- Ga4AsSb3 [P3m1]: rSCAN (remark: doubtful: it includes the strain energy of another functional's geometry) formation energy -0.2 eV/atom
- AuBiZr₂O₆ (gold bismuth zirconium oxide) [No. 123], at 3 gigapascals: PBEsol lattice constant a 4.001 Å, lattice constant c 8.338 Å, density 8.515 g/cm³, mean distance to the nearest neighbour 2.185 Å, shortest distance from Zr to its first shell of neighbours 2.035 Å, longest distance from Zr to its first shell of neighbours 2.105 Å
- W-Ag compound WAg [No. 65], at 2.5 gigapascals: PBEsol density of states within about 0.2 eV of the Fermi level 0.652 states/eV per atom, mean Fermi velocity 5.736 10⁵ m/s
- Fe-Pt compound FePt [No. 221]: LDA (remark: not the ground state) formation energy 0.1 eV/atom [lab value: FePt (P4/mmm): formation enthalpy -45.9 kJ/mol (give or take 0.02)]
- Mn2 O6 Sb1 V1 [No. 2]: r2SCAN magnetic moment 0.0 μB/atom
- C2 Si1 Sn1 [No. 156], P3m1 atomic arrangement with 38% mixed pairs: PET-MAD-S 1.6 (machine-learned potential) bulk modulus 173 GPa
- SrAl₂SnO₆ (strontium aluminum tin oxide) [No. 44]: PBE volume 11 Å³/atom
- Mn-Co-Ni compound Mn₂Co₃Ni₃ [No. 115], +2% uniaxial strain parallel to [001]: MACE-MPA-0 (machine-learned potential) energy relative to the unstrained cell 2.607 meV/atom, uniaxial stress, positive in tension 3.742 GPa
- MnCoGa2 [P4/mmm]: PBEsol magnetic moment 0.6 μB/atom [lab value: MnCoGa2 (Fm-3m): saturation moment per atom 0.335 μB (5 K, magnetometry)]
- cubic perovskite PbSnO₃ [No. 221]: revTPSS (remark: doubtful) hole mass (harmonic mean over directions) 1.421 m_e
- AgBiO₂ (silver bismuth oxide) [No. 166]: optB88-vdW volume 19 Å³/atom
- AgSn [P-6m2]: PBE density of states within about 0.2 eV of the Fermi level 0.340 states/eV per atom, mean Fermi velocity 11.86 10⁵ m/s
- Ge3 O8 Si1 [No. 10], +2% biaxial (100) strain at constant perpendicular cell length: rigid-ion Morse (force field) energy relative to the unstrained cell 15.33 meV/atom, mean in-plane stress, positive in tension 12.86 GPa
- Ti₃AlN (titanium aluminum nitride) [No. 221], +3% uniaxial strain parallel to [110]: MACE-MPA-0+D3(BJ) (machine-learned potential) volume 14 Å³/atom
- NbSSe [R3m]: PBE+D3(BJ) volume 20 Å³/atom
- α-MoO3 [Pnma]: SCAN (remark: doubtful: it includes the strain energy of another functional's geometry) energy relative to the Cmcm structure -21.10 meV/atom
- TlCu₄S₃ (thallium copper sulfide) [No. 123]: TPSS (remark: doubtful: it includes the strain energy of another functional's geometry) formation energy -0.2 eV/atom
- Ca₂ScNbO₆ (calcium scandium niobium oxide) [No. 123], at 4.5 gigapascals: GW (G0W0 from PBE) theoretical smallest direct gap 2.880 eV
- Bi2Te2Se, sheet: revPBE ionization potential 5.3 eV
- Nb2 S1 Se3 [No. 164]: LDA (remark: doubtful) density of states within about 0.4 eV of the Fermi level 0.704 states/eV per atom
- L12 Fe₃Ni: PBEsol density of states within about 0.2 eV of the Fermi level 1.415 states/eV per atom, mean Fermi velocity 2.595 10⁵ m/s, Drude plasma energy (mean over directions) 5.854 eV, resistivity times mean free path, ρλ (mean over directions) 5.562 10⁻¹⁶ Ω m²
- La₂CdSnO₆ (lanthanum cadmium tin oxide) [No. 14]: PBEsol theoretical band gap 1.3 eV
- 4H-Si: CHGNet 0.3.0 (machine-learned potential) volume 20 Å³/atom [lab value: Si (Fd-3m): volume 20.02 Å³/atom (diffraction)]
- La₂O₃ (lanthanum oxide) [No. 191]: PBE (remark: without LO-TO splitting) highest zone-center phonon 554 cm-1 [lab value: La2O3 (P-3m1): highest zone-centre phonon 408 cm⁻¹ (single crystal, Raman spectroscopy)]
- antiperovskite Mn₃AlN [No. 221]: PET-OMat-S (machine-learned potential) formation energy -0.4 eV/atom
- NiCl₂ (nickel chloride), 2D sheet: LDA ionization potential 6.3 eV
- Mn-Fe compound MnFe [No. 221]: optB86b-vdW magnetic moment 1.5 μB/atom
- trigonal Mg₃Sb₂, keeping the Mg₃Bi₂ lattice: PBEsol mean distance to the nearest neighbour 2.931 Å, mean distance from the Sb site to its 7 nearest neighbours 3.012 Å
- Sc-Hf-Fe compound ScHfFe₄ [No. 216]: rev-vdW-DF2 magnetic moment 0.9 μB/atom
- Al2 As1 In3 Sb4 [No. 160]: PET-MAD-S 1.6 (machine-learned potential) volume 31 Å³/atom
- Ge1 Hf1 N8 Si4 [No. 216]: GFN1-xTB (tight binding) lowest optical phonon at the zone centre (negative if imaginary) 133.9 cm⁻¹
- FeNi₃B₄ (iron nickel boride) [No. 8], [010]–[001] shear strain: +0.75%: SevenNet-0 (machine-learned potential) energy relative to the unstrained cell 0.110 meV/atom, shear stress 0.586 GPa